First-principles data

- LiAgSn2Te3 (space group R3m): r²SCAN (remark: without LO-TO splitting) highest phonon wavenumber at q = 0 (without LO–TO splitting) 284 cm-1
- cubic LiZnSb: HSE (remark: without LO-TO splitting) highest phonon wavenumber at q = 0 (without LO–TO splitting) 285 cm-1
- YPO4 (space group Cmcm): r²SCAN (remark: without LO-TO splitting) highest phonon wavenumber at q = 0 (without LO–TO splitting) 1174 cm-1; vs experimental value: YPO4 (I41/amd): highest zone-centre phonon = 1056 cm⁻¹ (295 K, micro-Raman)
- GaSbO3 (space group R3m): r²SCAN+rVV10 (remark: without LO-TO splitting) highest phonon wavenumber at q = 0 (without LO–TO splitting) 692 cm-1
- Cs2SrTa2O7 (space group C2/c): r²SCAN (remark: without LO-TO splitting) highest phonon wavenumber at q = 0 (without LO–TO splitting) 894 cm-1
- silver strontium bismuth sulfide (AgSr2BiS4) (space group Cmmm): r²SCAN (remark: without LO-TO splitting) highest phonon wavenumber at q = 0 (without LO–TO splitting) 275 cm-1
- ZrV2O6Br2 (space group P-3m1): r²SCAN (remark: without LO-TO splitting) highest phonon wavenumber at q = 0 (without LO–TO splitting) 993 cm-1
- ScSbO4 (space group Cmmm): r²SCAN (remark: without LO-TO splitting) highest phonon wavenumber at q = 0 (without LO–TO splitting) 772 cm-1